crystal; space group; system; expt.; theory; remark; result
HfZr3Si2Ge2; Pm; -; -; DFT (PBEsol); -; ΔHf -0.9 eV atom⁻¹
BaMnO6Os; P312, #149; collinear up-up-down state; -; DFT (r2SCAN); -; total magnetic moment per atom 0.1 μB/atom
CaHf2O6Sr; P4/mmm, #123; -; -; SevenNet-0 (machine-learned potential); without LO-TO splitting; ω_max(Γ) 798 cm⁻¹
sulfur(VI) oxide; P21/c, #14; uniaxial [001] strain of +1%; -; r2SCAN+D3(BJ); -; average electron effective mass 0.79 m0
Al3Cu2Ni2; I4mm, #107; -; -; PET-OMat-S (machine-learned potential); -; "isotropic shear modulus μ (Hill approximation) 51.48 GPa; E_VRH 137.8 GPa; C11 161.9 GPa; C12 134.9 GPa; C13 128.5 GPa; C33 172.4 GPa"
Ti3TaC3; Cmcm; -0.8% biaxial strain in the (010) plane; -; HSEsol+SOC; -; DOS near EF (about ±0.4 eV) 0.280 states/eV per atom
Al4Cu3Pt9; Amm2, #38; -; -; EAM (force field); doubtful: it relaxed to a cell whose proportions differ from the given one's by over 8%; "isotropic shear modulus μ (Hill approximation) 63.32 GPa; E_VRH 173.3 GPa; Poisson's ratio νH in the Hill approximation 0.368; polycrystalline longitudinal sound velocity 4.505 km s⁻¹; transverse sound velocity vt of the polycrystalline aggregate 2.057 km s⁻¹; Debye temperature derived from elastic moduli 284.7 K"
Au2H8Sn; P-1, #2; -; -; r2SCAN+D3(BJ); -; "crystal density 7.065 g cm⁻³; ⟨dNN⟩ 1.734 Å; lattice parameter a 4.585 Å; b-axis lattice constant 4.970 Å; c-axis length 6.104 Å; mean radius of the first coordination shell around the hydrogen site 1.829 Å"
O4S3Y4; Amm2, #38; P = 3 GPa; -; DFT (PBEsol); -; directionally averaged hole effective mass (harmonic mean) 0.884 m0
Al4Ga2PSb5; P3m1, #156; -; -; PET-OMat-S (machine-learned potential); -; lowest zone-center optical phonon frequency (negative if imaginary) 30.33 cm⁻¹
gadolinium(III) hydride; P63/mmc, #194; +1% isotropic strain within the (0001) plane; -; PET-OMat-S (machine-learned potential); -; "strain energy per atom 1.463 meV/atom; average in-plane normal stress (+ tensile, − compressive) 2.278 GPa"
CoB; P63/mmc; -; -; DFT (LDA); -; "DOS near EF (about ±0.2 eV) 0.189 states/eV per atom; mean Fermi speed 5.489 10⁵ m/s"
Ga2MnPd; P4/mmm, #123; -; -; PBEsol+SOC; not the ground state; "DOS near EF (about ±0.2 eV) 0.445 states/eV per atom; largest single-site spin moment (m_max) 2.206 μ_B; largest single-atom μ_orb (magnitude) 0.019 μ_B"
InTi3; P4/mmm, #123; -; -; HISS; doubtful: the cell is unstable against strain in DFT; "C44 125.4 GPa; Poisson's ratio νH in the Hill approximation 0.281; polycrystalline longitudinal sound velocity 5.964 km s⁻¹; transverse sound velocity vt of the polycrystalline aggregate 3.293 km s⁻¹; Debye temperature derived from elastic moduli 418.0 K"
lead hafnium oxide; Ima2, #46; under +4.5% shear between [001] and [010]; unstrained PbHfO3 (perovskite, Pbam): band gap 3.4 eV (optical measurement); DFT (LDA); -; calculated band gap Eg 1.7 eV
CoPt4Zn; P4/mmm, #123; -; -; PET-OMat-S (machine-learned potential); -; "C44 84.61 GPa; Poisson's ratio νH in the Hill approximation 0.333; polycrystalline longitudinal sound velocity 4.189 km s⁻¹; transverse sound velocity vt of the polycrystalline aggregate 2.098 km s⁻¹; Debye temperature derived from elastic moduli 287.0 K"
Nb2VNi; Ama2; +1.6% uniaxial strain along [010]; -; DFT (r2SCAN); -; "DOS near EF (about ±0.2 eV) 1.289 states/eV per atom; strain energy per atom 2.500 meV/atom; uniaxial stress (tension positive) 3.211 GPa"
AsGa3In2P4; Cm, #8; -; -; MACE-MPA-0 (machine-learned potential); -; lowest zone-center optical phonon frequency (negative if imaginary) 61.66 cm⁻¹
Xe; P63/mmc; -; Xe (solid): band gap 9.3 eV (solid, at zero pressure); vdW-DF3-opt2; -; calculated band gap Eg 6.0 eV
SrCu2NiF8; P2/m; -; -; hybrid DFT (HSE06); not the ground state; total magnetic moment per atom 0.3 μB/atom
Co4Ru; I4/m, #87; -; -; DFT (PBEsol); -; ΔHf 0.1 eV atom⁻¹
titanium monosulphide; P-6m2, #187; -; -; DFT (r2SCAN); -; "DOS near EF (about ±0.2 eV) 0.163 states/eV per atom; mean Fermi speed 2.537 10⁵ m/s"
CV2; P-3m1, #164; (11-20)-plane biaxial strain: +2%, cell clamped out of plane; -; DFT (PBEsol); -; "DOS near EF (about ±0.2 eV) 0.539 states/eV per atom; mean Fermi speed 2.022 10⁵ m/s; strain energy per atom 14.44 meV/atom; average in-plane normal stress (+ tensile, − compressive) 10.42 GPa"
AuSbSn; P213, #198; +1% isotropic strain within the (001) plane; -; DFT (r2SCAN); -; "DOS near EF (about ±0.4 eV) 0.393 states/eV per atom; strain energy per atom 2.508 meV/atom; average in-plane normal stress (+ tensile, − compressive) 1.532 GPa"
HfS2Se2V; C2/m, #12; -; -; r2SCAN+rVV10; -; "crystal density 5.839 g cm⁻³; ⟨dNN⟩ 2.475 Å; lattice parameter a 13.36 Å; b-axis lattice constant 3.519 Å; c-axis length 6.122 Å; lattice parameter β (conventional cell) 116.9 degrees"
CuGe8Hf4Ni3; I-42m, #121; -; -; PET-OMat-S (machine-learned potential); -; bulk modulus B0 127 GPa
Co3FeSc2; R-3m, #166; -0.8% isotropic strain within the (0001) plane; -; MACE-MPA-0 (machine-learned potential); -; "strain energy per atom 1.197 meV/atom; average in-plane normal stress (+ tensile, − compressive) -1.760 GPa"
AlRhZr; P-62m, #189; -; -; DFT (r2SCAN); -; lowest zone-center optical phonon frequency (negative if imaginary) 98.17 cm⁻¹
CNNbW; P4/mmm, #123; -; -; DFT (PBEsol); -; V/N 10 A^3/atom
CoFePdPt; I-4m2, #119; -; -; SevenNet-l3i5 (machine-learned potential); -; V/N 14 A^3/atom
Bi2BrClO2; -; two-dimensional (2D) nanosheet, isotropic in-plane strain of +1%; -; DFT (PBEsol); doubtful; E_vac − E_VBM 7.3 eV
Ir7Sn; Fm-3m, #225; -; -; WC; doubtful: the average over energy may be far from the value at the Fermi level itself, and can even change the other way; DOS near EF (about ±0.2 eV) 0.816 states/eV per atom